First-principles data

[r2SCAN meta-GGA] Zr₂Ga (P6₃/mmc): density = 6.99 g/cm³, energy above competing phases = 40 meV/atom, cohesive energy = 5.22 eV/atom, states at Fermi level = 0.93 per eV per atom
[GGA-PBEsol] BaZnAl₄Si₂ (P4/mmm): bulk modulus = 53 GPa
[HSE06+D3] ZnAlAsSe (R3m): volume = 22.1 Å³/atom
[OFR2] Mo9Zn7Al20 (C2/m): states at Fermi level = 0.17 per eV per atom
[r2SCAN meta-GGA] Bi₂TiTeO₈ (P-1): density = 7.77 g/cm³, energy above competing phases = -3 meV/atom, cohesive energy = 4.64 eV/atom
[r2SCAN meta-GGA] Sn₃Nb₇O₂₀ (C2/c) (remark: the magnetic order is undecided): magnetic moment = 0.03 μB/atom
[r2SCAN+U] NiRh₂O₄ (Fd-3m): density = 7.06 g/cm³, energy above competing phases = 50 meV/atom
[r2SCAN meta-GGA] Cs2Zr27Bi18N18 (C2/m): formation energy = -1.19 eV/atom
[r2SCAN meta-GGA] YPt₂Cu₇Au₃ (Imm2): volume = 14.7 Å³/atom
[r2SCAN meta-GGA] GdAg24InRh6F48 (P-1): density = 6.47 g/cm³, energy above competing phases = 11 meV/atom, cohesive energy = 3.50 eV/atom
[r2SCAN meta-GGA] tetragonal Tb₂Ge₂O₇: shear modulus = 60 GPa, Young's modulus = 158 GPa
[r2SCAN+U] Mg₆VO₈ (Fm-3m): energy of a vacancy of O in a face = 4.50 eV
[HSEsol] Cu16CdBe7SnSi7Te32 (P-42m): magnetic moment = 0.00 μB/atom
[r2SCAN meta-GGA] Al₂(B₃O₇)(OH) (Pnma): formation energy = -2.69 eV/atom
[r2SCAN+U+rVV10] CuTcO₄ (P-3): volume = 16.7 Å³/atom
[r2SCAN+rVV10] InP: formation energy = -0.35 eV/atom [expt.: formation enthalpy = -75 kJ/mol (298 K, thermochemical tables)]